DFT results

DFT-PBEsol run on InGaB2P4 in C2, C2 order finished: V/N = 16.5 Å^3/atom
DFT-HSE06 run on In5AlAs2P4 in P1, -0.5% isotropic strain within the (010) plane finished: V/N = 25.4 Å^3/atom
DFT-r2SCAN run on barium manganese tungstate (Ba2MnWO6) in I4/mmm (remark: not the ground state) finished: V/N = 13.8 Å^3/atom
DFT-r2SCAN run on ordered In0.4Ga0.6P0.8Sb0.2 in R3m, -3% [11-20] uniaxial strain finished: V/N = 23.7 Å^3/atom
HSE06+D3(BJ) run on elemental phosphorus (P) in R-3m finished: V/N = 16.6 Å^3/atom; vs expt.: P (Cmce): volume = 19.03 Å³/atom (293 K, diffraction)
PET-OMat-S (machine-learned potential) run on GeSi2 in P-3m1 finished: V/N = 21.4 Å^3/atom
GFN1-xTB (tight binding) run on ordered Sn0.1Ge0.1Si0.8 in Imm2 finished: V/N = 23.0 Å^3/atom
DFT-PBEsol run on Rb2PbHfSe4 in P2/m finished: V/N = 29.5 Å^3/atom
PET-OMat-S (machine-learned potential) run on La3RuSn in Pm-3m, P = 4 GPa finished: V/N = 30.2 Å^3/atom
DFT-r2SCAN run on ordered Sr0.5Ca0.5O in P-3m1 finished: V/N = 15.3 Å^3/atom
DFT-PBEsol run on MgNi2O3 in C2/m (remark: doubtful: the cell isn't fully relaxed) finished: V/N = 9.0 Å^3/atom
r2SCAN+rVV10 run on C7H8O2Te in P-1, +1.5% uniaxial strain along [010] finished: V/N = 10.5 Å^3/atom
EAM (force field) run on A15 wolfram, +2% [111] uniaxial strain finished: V/N = 15.4 Å^3/atom; vs expt.: unstrained W (Pm-3n): volume = 16.42 Å³/atom (diffraction)
TM run on KCdBiBr6 in P312 finished: V/N = 35.1 Å^3/atom
DFT-r2SCAN run on GaSc2N3 in Cmcm, Cmcm atomic arrangement with 67% mixed pairs finished: V/N = 12.7 Å^3/atom
DFT-r2SCAN run on V4Fe5Al in P4/mmm (remark: doubtful: the cells may be in different spin or electronic states, so their differences needn't come from the stated change) finished: V/N = 12.1 Å^3/atom
HSE06+D3(BJ) run on HfZrTaTe6 in Cm finished: V/N = 26.4 Å^3/atom
rVV10 run on HfZrPtS6 in Cm finished: V/N = 21.7 Å^3/atom
PET-OMat-S (machine-learned potential) run on TiTa2Ge6 in C222, +2.4% [001] uniaxial strain finished: V/N = 16.5 Å^3/atom
SevenNet-0+D3(BJ) (machine-learned potential) run on C6H6N4O2 in P-1, -2% isotropic strain within the (100) plane finished: V/N = 9.1 Å^3/atom; vs expt.: unstrained C6H6N4O2 (P-1): volume = 9.31 Å³/atom (153 K, diffraction)
rev-vdW-DF2 run on Hf2ZrSe4Te2 in P-3m1 finished: V/N = 26.7 Å^3/atom
DFT-PBEsol run on Ba2PbSi2O7 in I4/mmm, P = 10 GPa finished: V/N = 11.5 Å^3/atom
PET-OMat-S (machine-learned potential) run on CrCu2 in I4/mmm finished: V/N = 12.8 Å^3/atom
DFT-PBEsol run on MnGeSe3 in Cmcm finished: V/N = 20.1 Å^3/atom
GFN1-xTB (tight binding) run on ordered In0.5Ga0.25Al0.25P in R3m, +0.8% isotropic strain within the (0001) plane finished: V/N = 24.2 Å^3/atom
DFT-r2SCAN run on NaCl-type hafnium(IV) carbide finished: V/N = 12.4 Å^3/atom
DFT (LDA) run on butter of arsenic (AsCl3) in R-3 finished: V/N = 24.6 Å^3/atom
DFT-PBEsol run on MnFeCo16 in C2/m finished: V/N = 10.6 Å^3/atom
DFT-r2SCAN run on MgV3N in Pm-3m finished: V/N = 12.8 Å^3/atom
MACE-MPA-0 (machine-learned potential) run on KNdO2 in R-3m, +1% isotropic strain within the (10-10) plane finished: V/N = 18.7 Å^3/atom
DFT-HSE06 run on indium monoantimonide (InSb) in Pmna finished: V/N = 28.0 Å^3/atom; vs expt.: InSb (F-43m): volume = 33.98 Å³/atom (diffraction)
PET-OMat-S (machine-learned potential) run on Rb2Cu2TiS4 in P4_2/mcm, +0.5% isotropic strain within the (001) plane finished: V/N = 23.7 Å^3/atom; vs expt.: unstrained Rb2Cu2TiS4 (P42/mcm): volume = 22.95 Å³/atom (153 K, diffraction)